When Sr$_{2}$PtH$_{4}$ (I4/mmm, no. 139) is calculated with r2SCAN, the electron effective mass is 0.39 m_e.

We ran PBEsol on Pt3Ni (P4/mmm) (+1.6% uniaxial strain along [001]) and found that its mean transverse strain is -0.556 %.

We ran HSE06 on La$_{3}$NbO$_{7}$ (Cmcm, no. 63) (uniaxial strain ∥ [010]: +1.6%) and found that its calculated smallest direct gap is 4.642 eV, its energy relative to the unstrained cell is 1.516 meV/atom and its uniaxial stress, positive in tension is 2.208 GPa.

When dicalcium stannate (I4/mmm, no. 139) (16 GPa) is calculated with DD-RSH-CAM, the calculated band gap is 6.9 eV. Experimentally, Ca2SnO4 (Pbam) at ambient pressure has a band gap of 5.05 eV.

We ran HSE06 on CuAlF$_{6}$ (P$\bar{3}$, no. 147) (biaxially strained by -2.4% in the (0001) plane) (remark: doubtful) and found that its largest spin moment on one atom is 1.232 μB.

When TlLi2BiCl6 (R-3) (at 0.5 GPa) is calculated with GLLB-SC, the electron effective mass is 0.93 m_e.

We ran HSE06 on Hf$_{2}$VMoN$_{2}$ (Amm2, no. 38) and found that its volume is 13 Å³/atom.

We ran PBEsol on HfW$_{2}$N (P4/nmm, no. 129) and found that its density of states within about 0.2 eV of the Fermi level is 0.503 states/eV per atom, its shear modulus (Hill average) is 147.3 GPa, its Young's modulus (Hill average) is 378.6 GPa, its elastic constant C11 is 479.9 GPa, its elastic constant C12 is 193.7 GPa and its elastic constant C13 is 194.5 GPa.

We ran HSE06 on a sheet of SnGeAs4Se8 (remark: doubtful: it includes the strain energy of another functional's geometry) and found that its formation energy is -0.1 eV/atom.

When Zr$_{3}$Ir$_{2}$RhIn$_{3}$ (P$\bar{6}$2m, no. 189) is calculated with PET-MAD-S 1.6 (machine-learned potential), the elastic constant C44 is 82.91 GPa, the Poisson's ratio (Hill average) is 0.326, the longitudinal speed of sound in a polycrystal is 4.459 km/s, the transverse speed of sound in a polycrystal is 2.268 km/s and the elastic Debye temperature is 284.7 K.

When SnSe (P21/m) (-3% uniaxial strain along [100], other dimensions held) is calculated with r2SCAN+rVV10 (remark: doubtful: the gap is so narrow that the bands may be inverted), the hole mass (harmonic mean over directions) is 0.102 m_e. Experiment gives unstrained SnSe (orthorhombic, Pnma) a hole mass of 0.15 m_e (density-of-states).

When C2H8IN (C2/m) (at 4.5 GPa) is calculated with HSE06+D3(BJ), the calculated smallest direct gap is 5.905 eV.

When Sn3Ge2Si7 (P3m1) (-2% biaxial strain in the (11-20) plane) is calculated with GFN1-xTB (tight binding), the volume is 24 Å³/atom.

We ran r2SCAN on La$_{2}$Pd$_{4}$Al$_{3}$Si (P$\bar{4}$m2, no. 115) (+2.4% biaxial (100) strain at constant perpendicular cell length) (remark: doubtful) and found that its density of states within about 0.2 eV of the Fermi level is 0.583 states/eV per atom.

When NbCrPt6 (P4/mmm) is calculated with PBEsol (remark: doubtful), the magnetocrystalline anisotropy (positive for an easy axis) is 0.163 meV/atom.

When AlBNP (P3m1, no. 156) is calculated with PET-MAD-S 1.6 (machine-learned potential), the volume is 11 Å³/atom.

We ran PBEsol on CsKMgPb (Ama2, no. 40) and found that its volume is 43 Å³/atom.

We ran PBEsol+DMFT on Cr$_{4}$Zn$_{2}$CN (P$\bar{3}$m1, no. 164) and found that its largest lasting moment of a d shell in the paramagnet is 0.731 μB, its largest instantaneous moment of a d shell is 2.186 μB and its mass enhancement of the quasiparticles is 1.579.

When MoO3 (Cmcm) (+0.8% biaxial strain in the (100) plane) is calculated with rev-vdW-DF2, the volume is 13 Å³/atom. Experiment gives unstrained MoO3 (Pnma) a volume of 12.68 Å³/atom (diffraction).

When wolframite-type magnesium molybdate (P2/c, no. 13) is calculated with PBEsol+SOC, the calculated band gap is 2.5 eV. Measurements on MgMoO4 (C2/m) find an optical gap of 4.97 eV (the energy at which the edge's Urbach tails converge, from 100 to 500 K, by optical absorption, on a single crystal).

We ran LDA on Li$_{2}$CdSn (F$\bar{4}$3m, no. 216) (keeping the Li$_{2}$MgSn lattice) and found that its density of states within about 0.2 eV of the Fermi level is 0.095 states/eV per atom.

We ran r2SCAN on WMoN$_{2}$ (R$\bar{3}$m, no. 166) and found that its density is 12.57 g/cm³, its mean distance to the nearest neighbour is 2.170 Å, its lattice constant a is 3.246 Å, its lattice constant c is 13.37 Å and its mean distance from the W site to its 6 nearest neighbours is 2.159 Å.

We ran PBEsol on Au$_{3}$Sb$_{2}$ (Ibam, no. 72) and found that its density of states within about 0.2 eV of the Fermi level is 0.409 states/eV per atom.

We ran r2SCAN on HfNi$_{4}$S$_{4}$ (I$\bar{4}$2m, no. 121) and found that its volume is 16 Å³/atom.

When CsGeO$_{6}$Cl (P312, no. 149) (uniaxial strain ∥ [11$\bar{2}$0]: -0.8%) is calculated with HSE06, the mean transverse strain is 0.222 %.

We ran r2SCAN+D3(BJ) on Al$_{2}$Ga$_{2}$SSe$_{5}$ (P$\bar{3}$m1, no. 164) and found that its density is 4.827 g/cm³, its mean distance to the nearest neighbour is 2.496 Å, its lattice constant a is 3.646 Å and its mean distance from the Al site to its 6 nearest neighbours is 2.554 Å.

When MnAl2TiO6 (R3) is calculated with r2SCAN (remark: not the ground state), the bulk modulus is 216 GPa.

We ran r2SCAN0+SOC on RbZnP (P$\bar{6}$m2, no. 187) and found that its calculated smallest direct gap is 2.289 eV.

We ran CHGNet 0.3.0 (machine-learned potential) on Rb$_{2}$NiPbO$_{4}$ (P2/m, no. 10) and found that its shear modulus (Hill average) is 34.08 GPa, its Young's modulus (Hill average) is 88.53 GPa, its Poisson's ratio (Hill average) is 0.299, its longitudinal speed of sound in a polycrystal is 4.239 km/s, its transverse speed of sound in a polycrystal is 2.271 km/s and its elastic Debye temperature is 301.4 K.

We ran PBEsol on Ba$_{2}$C$_{3}$ (Pnnm, no. 58) and found that its volume is 23 Å³/atom.

We ran MACE-MPA-0 (machine-learned potential) on DyIn3Mg2 (#65) and found that its lowest optical phonon at the zone centre (negative if imaginary) is 65.50 cm⁻¹.

When In$_{5}$GaAl$_{2}$N$_{2}$P$_{6}$ (Cm, no. 8) (uniaxial strain ∥ [001]: -2%) is calculated with PBEsol, the energy relative to the unstrained cell is 2.362 meV/atom and the uniaxial stress, positive in tension is -1.841 GPa.